Simulation summary

GeV2O6 (P-1) was studied in r²SCAN+U, where its bulk modulus equals 153 GPa.
NbNiIr (Pnma) was studied in r2SCAN meta-GGA, where its bulk modulus equals 251 GPa.
Within r2SCAN meta-GGA, rhombohedral ordered RuGe0.75Si0.25 (R3) is found to have a bulk modulus of 194 GPa.
Within r2SCAN meta-GGA, Ca6Pd3PtO12 (P-1) is found to have a bulk modulus of 115 GPa.
Within r²SCAN+rVV10, Sr4Be6AlSi (P-6m2) is found to have a bulk modulus of 46 GPa.
orthorhombic AlCo2B2 (Cmmm) was studied in r2SCAN meta-GGA, where its bulk modulus equals 229 GPa.
Within r²SCAN+U, K2CuO2 (Immm) is found to have a bulk modulus of 62 GPa.
Within GGA-PBEsol, hexagonal Al3ZrC3 (P63/mmc) is found to have a bulk modulus of 191 GPa.
Within r2SCAN meta-GGA, rhombohedral IrMnMg2O6 (R3) is found to have a bulk modulus of 202 GPa.
orthorhombic Be2ZnTe3 (Imm2) was studied in r²SCAN+rVV10, where its bulk modulus equals 58 GPa.
tetragonal Pd3Cu6Te5 (I4/mmm) was studied in r²SCAN+rVV10, where its bulk modulus equals 90 GPa.
Within r2SCAN meta-GGA, antiperovskite tetramanganese nitride is found to have a bulk modulus of 136 GPa.
TmZr2Pt2AgSn3 (P3m1) was studied in r²SCAN+rVV10, where its bulk modulus equals 124 GPa.
Within r²SCAN+rVV10, B2 CuY is found to have a bulk modulus of 78 GPa. Measurements on CuY (Pm-3m) find a bulk modulus of 70.5 GPa (single crystal, from single-crystal elastic constants).
pyrite-type CdS2 (Pa-3) was studied in r²SCAN+rVV10, where its bulk modulus equals 71 GPa.
monoclinic Sc6C2O2N (C2/m) was studied in r2SCAN meta-GGA, where its bulk modulus equals 151 GPa.
Within r2SCAN meta-GGA, Mn3Sb (Cmcm) is found to have a bulk modulus of 68 GPa.
orthorhombic Al2ZnSiN4 (Pmn21) was studied in r2SCAN meta-GGA, where its bulk modulus equals 212 GPa.
Within GGA-PBEsol, cubic Ru6Zr2B (Fm-3m) is found to have a bulk modulus of 257 GPa.
Within r2SCAN meta-GGA, SrCa3Cl8 (Pm-3m) is found to have a bulk modulus of 42 GPa.
triclinic Cs5TlSc2B4O12 (P1) was studied in r2SCAN meta-GGA, where its bulk modulus equals 26 GPa.
Within r2SCAN meta-GGA, cubic TaAg3Te4 (P-43m) is found to have a bulk modulus of 20 GPa.
hexagonal V3Ta2Si (P63/mmc) was studied in r2SCAN meta-GGA, where its bulk modulus equals 206 GPa.
orthorhombic VO(PO4) (vanadyl phosphate) (Imm2) was studied in r2SCAN meta-GGA, where its bulk modulus equals 60 GPa.
Within r2SCAN meta-GGA, cubic InMg3O4 (Pm-3m) is found to have a bulk modulus of 150 GPa.
Within r2SCAN meta-GGA, Mo5Si3C Nowotny phase is found to have a bulk modulus of 253 GPa.
orthorhombic RuO2H (Pmn21) was studied in r2SCAN meta-GGA, where its bulk modulus equals 193 GPa.
Within r²SCAN+rVV10, triclinic Re2WTe4 (P-1) is found to have a bulk modulus of 52 GPa.
orthorhombic AlMgSiP3 (C222) was studied in r2SCAN meta-GGA, where its bulk modulus equals 83 GPa.
orthorhombic BiTlPt2Ra6 (Pmn21) was studied in r²SCAN+rVV10, where its bulk modulus equals 23 GPa.
Within r²SCAN+rVV10, InS (P63mc) is found to have a bulk modulus of 31 GPa.
Within r2SCAN meta-GGA, monoclinic Sc2O2Te (P21/m) is found to have a bulk modulus of 101 GPa.